Simulation summary

DD-RSH-CAM gives C4H8I4Sn (No. 114) (at 4.5 gigapascals) a theoretical bandgap of 4.9 eV. LDA predicts that Mo3S4Te2 (No. 156) (biaxial ε_∥ = -1%, (0001) plane) (remark: doubtful: so small a gap may close between the k-points) has a theoretical bandgap of 0.0 eV. HSE06+D3 predicts that Sb2Se2Te (No. 160) (under +1.5% shear between [11-20] and [1-100]) has a theoretical bandgap of 0.6 eV. HSE06 predicts that ZnSnP14 (No. 62) (-1.5% uniaxial strain parallel to [010]) has a theoretical bandgap of 1.8 eV. In the lab, unstrained ZnSnP14 (Pnma) shows a band gap of 1.6 eV. evGW0@r²SCAN predicts that CaNa2I4 (No. 12) has a theoretical bandgap of 6.1 eV. PBEsol predicts that Co4Pd5PtNi2 (No. 1) (P1 configuration, 25% heteroatomic pairs) has a theoretical bandgap of 0.0 eV. r²SCAN+D4 predicts that a sheet of CuCl2 (+2.4% uniaxial strain in its plane, at right angles to a shortest lattice vector) has a theoretical bandgap of 0.8 eV. PBEsol predicts that Ti4CoNiAl5 (No. 6) (biaxial ε_∥ = -2%, (010) plane) has a theoretical bandgap of 0.0 eV. HSE06 gives W2Ru7Co3 (No. 6) a theoretical bandgap of 0.0 eV. r2SCAN predicts that Ca3Y (No. 65) has a theoretical bandgap of 0.0 eV. r2SCAN gives TaNbCN (No. 166) (+1.2% uniaxial strain parallel to [0001]) a theoretical bandgap of 0.0 eV. PBEsol gives Cs5CoSeO2 (No. 123) a theoretical bandgap of 0.5 eV. SCAN predicts that Sc2PdSb3 (P-4m2) (-0.75% biaxial strain in the (001) plane) has a theoretical bandgap of 0.0 eV. HSE06 gives Ge4Si5C3 (No. 6) a theoretical bandgap of 0.0 eV. PBEsol+DMFT predicts that Hf2TiO5 (No. 36) (at 2 gigapascals) has a theoretical bandgap of 1.5 eV. HSE06 gives Bi2TeO6 (Cmce) (+2% uniaxial strain along [010]) a theoretical bandgap of 2.8 eV. HSE06 gives Ba2BiAsO6 (No. 225) a theoretical bandgap of 2.6 eV. LDA gives Li10Zn4O9 (No. 137) (biaxial ε_∥ = +0.5%, (001) plane) a theoretical bandgap of 2.5 eV. HSE06 predicts that Al2Ga2P3As (No. 156) has a theoretical bandgap of 2.1 eV. HSE06+D3(BJ) gives SnV2S5Te (P3m1) (+0.5% biaxial strain in the (0001) plane) a theoretical bandgap of 0.0 eV. GW (G₀W₀@r²SCAN) gives digallium pentatelluride (No. 36) (-0.8% uniaxial strain parallel to [100]) a theoretical bandgap of 1.4 eV. In the lab, Ga2Te5 (I4/m) shows a smallest direct gap of 1.36 eV (film, optical absorption corrected for scattering). PBEsol predicts that MoFeIr2 (No. 123) has a theoretical bandgap of 0.0 eV. r²SCAN+SOC gives Pt2Ni3Pb4 (No. 156) (at 9 gigapascals) a theoretical bandgap of 0.0 eV. HSE06+D3(BJ) predicts that P2SSe2 (No. 12) (at 0.5 gigapascals) has a theoretical bandgap of 0.7 eV.